Q: What does HSE06 give for Ti2Pd3 in Cmcm?
A: The E_form is -0.73 eV per atom.

Q: What does r2SCAN give for Co4RuNi intermetallic in P-6m2, #187?
A: The mass density is 9.680 g/cc, the mean NN distance is 2.451 Å, the lattice parameter along the a axis is 2.541 Å, the unit-cell parameter c is 12.14 Å and the average Ru-site bond length (12 nearest neighbors) is 2.568 Å.

Task: estimate the PBEsol result for lutetium gallium aluminum phosphide (LuGa2Al4P7) in Imm2, #44 (under 2 GPa pressure).
Answer: volume per atom 20.9 Å³/atom

Task: estimate the PBEsol result for VNi5 intermetallic in Cmmm, #65 (+3% [001] uniaxial strain).
Answer: volume per atom 10.7 Å³/atom

Q: What does r2SCAN give for HfZr2VN4 in Cm (-1.5% uniaxial strain along [100])?
A: The volume per atom is 11.2 Å³/atom.

Q: What does r2SCAN+rVV10 give for ReSn3S2Se6 in P3m1, #156?
A: The mass density is 6.149 g/cc, the mean NN distance is 2.612 Å, the lattice parameter along the a axis is 3.738 Å, the unit-cell parameter c is 24.11 Å and the average Re-site bond length (6 nearest neighbors) is 2.489 Å.

Task: estimate the B1WC result for BP in P6_3/mmc, #194 ((0001) in-plane biaxial strain of -1.5%).
Answer: calculated E_g (direct) 1.403 eV
In experiments on BP (F-43m), the smallest direct gap is 4.25 eV (film, photo- and electroreflectance).

Task: estimate the r2SCAN result for Zr2Hf2C3N in R-3m, #166.
Answer: mass density 9.745 g/cc, mean NN distance 2.289 Å, lattice parameter along the a axis 3.287 Å, unit-cell parameter c 32.20 Å and average Hf-site bond length (6 nearest neighbors) 2.295 Å